## triclinic Pb3SiO5 (P-1)
PBE results
formation energy: -1.6 eV/atom

## monoclinic Sr2CoO3Br (P2_1/m)
r²SCAN+U+rVV10 results
formation energy: -2.3 eV/atom

## monoclinic Ba2(OH)4·3H2O (Pm)
r²SCAN+rVV10 results
calculated energy gap: 5.1 eV

## Cs2AgHgCl6 (P42/mnm)
r²SCAN+rVV10 results
mean atomic volume: 28 Å3/atom

## orthorhombic ThCl2F2 (Pnma)
r²SCAN+rVV10 results
mean atomic volume: 20 Å3/atom

## corundum-type Mn2O3 (R-3c)
r²SCAN+U results
mean atomic volume: 10 Å3/atom
measured: Mn2O3 (Ia-3): volume = 10.43 Å³/atom (diffraction)

## tetragonal AgNiFeF6 (P4_2nm)
r²SCAN+U results
formation energy: -2.2 eV/atom

## hexagonal BaSb (P-62m)
r²SCAN+rVV10 results
density ρ: 5.02 g/cm³
ΔE vs. competing phases: 2 meV atom⁻¹
energy of cohesion: 3.73 eV/atom

## orthorhombic HgBrCl (Pnma)
r²SCAN+D4 results
density ρ: 5.86 g/cm³
ΔE vs. competing phases: 9 meV atom⁻¹
measured: HgBrCl (phase not stated): density = 5.72 g/cm³

## LiAc2Si2O7 (P-421m)
r2SCAN results
density ρ: 6.05 g/cm³
ΔE vs. competing phases: 167 meV atom⁻¹
energy of cohesion: 6.27 eV/atom
N(EF): 0.11 per eV per atom

## triclinic CuRe2O8 (P-1)
r²SCAN+rVV10 results
formation energy: -1.5 eV/atom

## orthorhombic Os6Ir (Pnma)
r2SCAN results
magnetization M: 0.0 μ_B/atom

## hexagonal AcAuSb (P6_3/mmc)
r2SCAN results
magnetization M: 0.0 μ_B/atom

## tetragonal LaScAs (I4/mmm)
PBE results
density ρ: 5.69 g/cm³
ΔE vs. competing phases: 18 meV atom⁻¹
energy of cohesion: 4.80 eV/atom
N(EF): 1.25 per eV per atom

## beta-RuP4 (P-1)
r²SCAN+rVV10 results
mean atomic volume: 16 Å3/atom
measured: volume = 15.44 Å³/atom (diffraction)

## VSiB (Cmcm)
PBE results
E-modulus: 439 GPa

## tetragonal K2ZnMnF6 (P4/mmm)
r²SCAN+U results
mean atomic volume: 14 Å3/atom

## trigonal HeCs2SiF6 (P-3m1)
r²SCAN0 results
magnetization M: 0.0 μ_B/atom

## tetragonal LaAlSi (I4_1md)
r2SCAN results
magnetization M: 0.0 μ_B/atom

## blue gold (AuIn2)
PBEsol results
mean atomic volume: 23 Å3/atom
measured: volume = 22.91 Å³/atom (diffraction)

## tetragonal Th2Bi (P4/nmm)
r²SCAN+rVV10 results
K0: 78 GPa

## monoclinic K2CSe3 (C2/c)
r2SCAN results
formation energy: -0.5 eV/atom

## hexagonal RbCuS (P6_3/mmc), gap: HSE06, wavelength: 589, thickness: 500
r²SCAN+rVV10 with independent particles and HSE06's gap, where absorption reaches 1 per μm results
absorption onset (α = 1 μm⁻¹): 1.59 eV

## tetragonal PrSi2 (I4_1/amd)
PBE results
mean atomic volume: 21 Å3/atom

## orthorhombic YbNiSn (Pnma)
r2SCAN results
density ρ: 9.68 g/cm³
ΔE vs. competing phases: -53 meV atom⁻¹
energy of cohesion: 3.90 eV/atom
N(EF): 1.00 per eV per atom

## orthorhombic SrMgSn (Pnma)
PBE results
formation energy: -0.6 eV/atom

## orthorhombic Y2NiSi3 (C222_1)
r2SCAN results
magnetization M: 0.0 μ_B/atom

## monoclinic AgMnInTe3 (Cm)
r2SCAN results
site magnetic moment (max.): 4.34 μ_B
saturation magnetisation μ_0M_s: 0.00 T
E(lowest non-FM order) − E(FM): -31 meV per magnetic atom

## zinc-blende ScP
HSE06 results
mean atomic volume: 26 Å3/atom
measured: ScP (Fm-3m): volume = 18.74 Å³/atom (diffraction)

## tetragonal YCrFeGe2 (I-4m2)
r2SCAN results
site magnetic moment (max.): 2.43 μ_B
saturation magnetisation μ_0M_s: 0.00 T
spin polarization ratio at the Fermi energy (absolute value): 0.0 %
E(lowest non-FM order) − E(FM): -30 meV per magnetic atom

## tetragonal Y2Mg3Rh8Bi3 (P4/mmm)
r2SCAN results
density ρ: 10.17 g/cm³
energy of cohesion: 4.48 eV/atom
N(EF): 0.37 per eV per atom

## rhombohedral CuBr (R3m)
r²SCAN+D4 results
magnetization M: 0.0 μ_B/atom